tetragonal AgScGeS4 (I-4, no. 82)
functional: DFT-LDA
remark: doubtful: it relaxed to a cell whose proportions differ from the given one's by over 8%; without LO-TO splitting
highest phonon wavenumber at q = 0 (without LO–TO splitting): 382 cm⁻¹

monoclinic Pb4Se5S3 (Cm, no. 8)
functional: GGA-PBEsol
density of states N(E) averaged over approximately EF ± 0.4 eV: 0.546 states/eV per atom
maximum phonon frequency at Γ (simulation cell): 243.5 cm⁻¹
formation energy referenced to the Fd-3m phases of PbS2 and PbSe2: 1.861 meV/atom

tetragonal BaTiO3 (P4mm, no. 99), (110) in-plane biaxial strain of -1.6%
functional: GGA-PBEsol
min. optical phonon freq. at Γ (imag. as negative): -110.7 cm⁻¹
average high-frequency dielectric constant: 6.408
long-wavelength index of refraction (isotropic average): 2.531
experiment: unstrained BaTiO3 (P4mm): refractive index = 2.4 (average); unstrained BaTiO3 (tetragonal perovskite, P4mm): electronic permittivity = 5.3 (single crystal, ellipsometry)

LaNiP (I41md)
functional: HSE
G_Hill: 57.51 GPa
aggregate Young's modulus Y (VRH): 147.7 GPa
elastic tensor component C11: 204.6 GPa
elastic tensor component C12: 64.65 GPa
elastic tensor component C13: 69.89 GPa
elastic tensor component C33: 208.8 GPa